Computed values

DFT-PBEsol predicts that orthorhombic W₆Mo (Fmmm, orthorhombic) (uniaxially strained by +0.75% along [010]) has a lattice constant a of 3.144 Å, a lattice constant b of 4.483 Å, a lattice constant c of 31.14 Å, a density of 18.14 g/cm³, a mean distance to the nearest neighbour of 2.721 Å and a shortest distance from W to its first shell of neighbours of 2.715 Å. HSE06@PBE gives cubic ZnTe (F4̄3m, cubic) a calculated band gap of 2.20 eV. In the lab, it shows a band gap of 2.28 eV (zincblende, 300 K). DFT-PBE predicts that rhombohedral ordered HgS₀.₂Se₀.₈ (R3m, rhombohedral) (uniaxially strained by +2% along [0001]) has a calculated band gap of 0.00 eV. DFT-PBE predicts that trigonal MgHg₂SeTe₂ (P3m1, trigonal) (remark: without LO-TO splitting) has a highest zone-center phonon of 275 cm⁻¹. DFT-PBEsol gives a two-dimensional structure of In₅GaSe₆ (remark: doubtful) an ionization energy of 5.92 eV. DFT (r2SCAN) gives Li3OCl (Pm-3m) a volume of 11.7 Å³ per atom. DFT (LDA) predicts that Pb4SiGe5 (Imm2) has a density of states within about 0.2 eV of the Fermi level of 0.152 states/eV per atom. optB88-vdW gives trigonal ZrPtSe₄ (P3̄m1, trigonal) a volume of 24.1 Å³ per atom. MACE-MPA-0 (machine-learned potential) predicts that monoclinic ordered PbSe₀.₈₇₅Te₀.₁₂₅ (C2/m, monoclinic) ((100) biaxial strain, ε = -1%) has a volume of 30.6 Å³ per atom. DFT-PBE predicts that CaMgAsI (Pmm2) has a shear modulus (Hill average) of 4.52 GPa, a Young's modulus (Hill average) of 12.75 GPa, a Poisson's ratio (Hill average) of 0.410, a longitudinal speed of sound in a polycrystal of 3.165 km/s and a transverse speed of sound in a polycrystal of 1.235 km/s. DFT (r2SCAN) predicts that Ba3In2O6 (I4/mmm) has a volume of 17.4 Å³ per atom. In experiments on it, the volume is 17.29 Å³/atom (diffraction). DFT-PBEsol gives InAlAsSb (R3m) a volume of 28.5 Å³ per atom.